Calculated properties

Q: What does BLYP give for tetragonal ScTiO (space group #129)?
A: The cell volume per atom is 13.9 Å^3/atom.

Q: What does r²SCAN give for ScAl2Si (space group Cmcm)?
A: The cell volume per atom is 16.9 Å^3/atom.

Q: What does HSE12 give for AcSCl (space group F-43m) (-1% biaxial strain in the (111) plane)?
A: The cell volume per atom is 28.7 Å^3/atom.

Task: estimate the GGA-PBEsol result for hexagonal MgS (space group #186).
Answer: cell volume per atom 22.6 Å^3/atom
When MgS (Fm-3m) is measured, the volume is 17.61 Å³/atom (diffraction).

Task: estimate the TM result for cubic RuIr7 (space group #225).
Answer: cell volume per atom 14.0 Å^3/atom

Q: What does SevenNet-0 (machine-learned potential) give for rhombohedral ordered In0.25Al0.75P0.25Sb0.75 (space group #160)?
A: The cell volume per atom is 29.3 Å^3/atom.

Task: estimate the optB88-vdW result for orthorhombic Y2Si3Al3 (space group #47).
Answer: cell volume per atom 18.8 Å^3/atom

Q: What does GGA-PBEsol give for V2CrFe (space group Fm-3m)?
A: The cell volume per atom is 11.6 Å^3/atom.

Q: What does PET-OMAD-S (machine-learned potential) give for B5N3Sb2 (space group Imm2)?
A: The cell volume per atom is 11.0 Å^3/atom.

Q: What does GGA-PBEsol give for hexagonal Zr3RuAl3Sn2 (space group #189)?
A: The cell volume per atom is 19.1 Å^3/atom.

Q: What does GAM give for trigonal MgBe7S5Se3 (space group #156)?
A: The cell volume per atom is 17.0 Å^3/atom.

Q: What does BLYP give for tetragonal PdNi2In (space group #123)?
A: The cell volume per atom is 15.2 Å^3/atom.

Task: estimate the PET-OMat-S (machine-learned potential) result for Pt2NiIn (space group P4/mmm).
Answer: cell volume per atom 15.5 Å^3/atom

Task: estimate the r2SCAN+D3(BJ) result for InGa7Se6S2 (space group P3m1) (at 0.5 GPa).
Answer: cell volume per atom 23.9 Å^3/atom

Q: What does GGA-PBEsol give for LiNbO3-type ZnSnO3 (space group #161) (uniaxial strain ε = +1.5% along [1-100])?
A: The cell volume per atom is 11.3 Å^3/atom.

Q: What does GGA-PBEsol give for HfZrO4 (space group Pmn21) (-1.5% uniaxial strain along [100])?
A: The cell volume per atom is 9.8 Å^3/atom.